At the BEEF-vdW level, β-potassium sulfate shows a theoretical band gap E_g of 5.34 eV.

Experimentally, CdSiP2 (I-42d) has a band gap of 2.25 eV. According to G₀W₀@r²SCAN, chalcopyrite cadmium silicon phosphide (geometry optimized with r2SCAN) has a theoretical band gap E_g of 2.12 eV.

According to RPBE, NaBO2 (sodium metaborate) (R-3c) has a theoretical band gap E_g of 4.11 eV.

At the B3LYP level, ReCl3 (rhenium trichloride) (R-3m) (remark: it relaxed far from the starting structure) shows a theoretical band gap E_g of 2.29 eV.

At the HSEsol level, zircon-type yttrium arsenate (I41/amd) shows a theoretical band gap E_g of 6.24 eV.

According to DFT-PBEsol, Li2SO4·H2O (P21) has a theoretical band gap E_g of 5.77 eV.

Experimentally, LiEuPSe4 (Ama2) has an optical gap of 2.0 eV (at an unstated temperature). At the r²SCAN0 level, LiEuPSe4 (Ama2) shows a theoretical band gap E_g of 2.78 eV.

Experimentally, SiSe2 (phase not stated) has a band gap of 2.4 eV. According to MS2, orthorhombic silicon diselenide has a theoretical band gap E_g of 2.66 eV.

In experiments on BiO(IO3) (Pca21), the optical gap is 3.17 eV (powder, indirect, hydrothermal 72 h, 52 nm crystallites, diffuse reflectance Tauc plot). At the r²SCANh level, BiO(IO3) (Pca21) (on the r2SCAN+rVV10 structure) shows a theoretical band gap E_g of 3.48 eV.

According to r²SCAN0, PbO-type iron selenide has a theoretical band gap E_g of 2.41 eV.

According to DD-r²SCANH with spin-orbit coupling, Ba2ZnV2O8 (P21/c) (on the r2SCAN structure) has a theoretical band gap E_g of 6.48 eV.

According to revPBE, Ce3Pd3Bi4 intermetallic (I-43d) has a theoretical band gap E_g of 0.13 eV.

As measured, Cu2ZnGeSe4 (phase not stated) has a band gap of 1.63 eV (direct). At the RPBE level, stannite Cu2ZnGeSe4 (I-42m) shows a theoretical band gap E_g of 0.00 eV.

Measurements on Bi2S3 (Pnma) find a band gap of 1.25 eV (orthorhombic). At the SCAN level, bismuthinite (bismuth sulfide) shows a theoretical band gap E_g of 1.56 eV.

In experiments on Li3N (P6/mmm), the band gap is 2.18 eV (hexagonal alpha-Li3N, single crystal, optical measurement). At the an optimally tuned hybrid level, alpha-lithium nitride (geometry optimized with r2SCAN) shows a theoretical band gap E_g of 2.33 eV.

As measured, CaTa2O6 (phase not stated) has a band gap of 4.0 eV. At the HSE06, changed by as much as spin-orbit coupling changes the semilocal one level, rynersonite (calcium metatantalate) (geometry optimized with r2SCAN) shows a theoretical band gap E_g of 5.12 eV.